Computed values

formula & symmetry & system & method & remark & result & observed \\
\hline
Pt-Ag-Au compound Pt$_2$AgAu & P2/m & +2% equibiaxial strain in (001) & SOGGA & - & D(E) averaged from about 0.2 eV below to about 0.2 eV above E$_F$ 0.579 states/eV per atom; mean carrier speed at the Fermi energy 5.355 10⁵ m/s; mean in-plane stress σ$_∥$ (positive = tensile) 6.508 GPa & - \\
zirconium vanadium niobium nitride (ZrVNb$_2$N$_4$) & P3m1 & - & MACE-MPA-0 (machine-learned potential) & - & elastic stiffness constant C$_{44}$ 136.7 GPa; Hill-averaged Poisson ratio 0.274; polycrystalline longitudinal sound velocity 8.181 km s⁻¹; speed of sound (shear waves, polycrystal) 4.568 km s⁻¹; Θ$_D$ (elastic) 687.6 K & - \\
Ba-Ag-Ga compound BaAg$_2$Ga & R$\bar{3}$m & - & HSE06 hybrid DFT & - & Θ$_D$ (elastic) 178.8 K & - \\
strontium silver phosphide (SrAgP) & P$\bar{6}$m2 & - & MS-PBEl & - & V/N 24.1 Å3/atom & SrAgP (P63/mmc): volume = 23.09 Å³/atom (diffraction) \\
niobium tungsten tin phosphide (NbWSnP) & Imm2 & - & HSE06 hybrid DFT & - & calculated energy gap 0.00 eV & - \\
Ga2SbAs & I-42d & - & r2SCAN meta-GGA & - & lowest zone-centre optic mode frequency (negative when imaginary) 68.38 1/cm & - \\
Mg$_2$Ge$_2$PBiAs$_2$ & C2 & - & vdW-DF-cx & doubtful: the gap is so narrow that the bands may be inverted & hole eff. mass (directional harmonic avg.) 0.079 mₑ & - \\
Ta-Al compound TaAl & P$\bar{6}$m2 & - & r2SCAN meta-GGA & - & V/N 17.0 Å3/atom & - \\